Computed values

We ran HSE06 on RbAgHgSe2 (No. 119) and found that its V/N is 28 Å3/atom.
When C16H22O8 (No. 2) (at 3 GPa) is calculated with HSE06+D3(BJ), the V/N is 8 Å3/atom. Measurements on C16H22O8 (P-1) at ambient pressure find a volume of 9.77 Å³/atom (293 K, diffraction).
We ran r²SCAN on PrAuO3 (No. 167) and found that its V/N is 14 Å3/atom.
When SrPdF6 (R-3) is calculated with PBEsol, the V/N is 15 Å3/atom.
When Mo2W2PdPt7 (No. 25) (+0.75% biaxial strain in the (001) plane) is calculated with r²SCAN, the V/N is 15 Å3/atom.
When Ba2IrO6 (No. 225) is calculated with MS-PBEl, the V/N is 16 Å3/atom.
We ran r²SCAN on CuAgGeS3 (No. 8) (-2.25% biaxial strain in the (001) plane) and found that its V/N is 20 Å3/atom.
We ran vdW-DF3-opt2 on Zr4SnC2Se (P-6m2) and found that its V/N is 17 Å3/atom.
When CaInBr3 (Pnma) is calculated with r²SCAN, the V/N is 34 Å3/atom.
When Hf4N3 (No. 166) (-1.5% biaxial strain in the (0001) plane) is calculated with PBEsol, the V/N is 13 Å3/atom.
We ran PET-OMat-S (machine-learned potential) on AgFe2GaTe4 (No. 42) (remark: not the ground state) and found that its V/N is 30 Å3/atom.
We ran HISS on Mo3Co2NiSi3 (No. 156) (-2% uniaxial strain along [1-100]) and found that its V/N is 14 Å3/atom.